First-principles data

| Compound | Space group | Functional | Volume [Å³ per atom] | experimental value |
|---|---|---|---|---|
| Ca2Pb | Pnma, orthorhombic | PBE | 33.1 | - |
| YOsGa2 | P63/mmc, hexagonal | r2SCAN | 19.0 | - |
| ScVMo2C4 | P-3m1, trigonal | r2SCAN | 10.3 | - |
| BaMnF4 | Cmc21, orthorhombic | r2SCAN+U | 15.9 | volume 15.93 Å³/atom (255 K, diffraction) |
| K2Fe3As4 | Ibam, orthorhombic | r2SCAN | 23.4 | - |
| MnRh2Se4 | C2/m, monoclinic | r2SCAN+rVV10 | 19.4 | - |
| SmH2 | Fm-3m, cubic | r2SCAN | 12.9 | volume 12.95 Å³/atom (diffraction) |
| monticellite (CaMgSiO4) | Pnma, orthorhombic | r2SCAN | 12.1 | volume 12.20 Å³/atom (diffraction) |
| Cs2Hf4O9 | C2/m, monoclinic | r2SCANh | 15.1 | - |
| BiMnNbO6 | P312 | r2SCAN | 12.6 | - |
| SrTiN2 | P4/nmm, tetragonal | HSE06 | 14.4 | - |
| Bi2CuO2Br3 | P4/nmm, tetragonal | vdW-DF3-opt2 | 21.2 | - |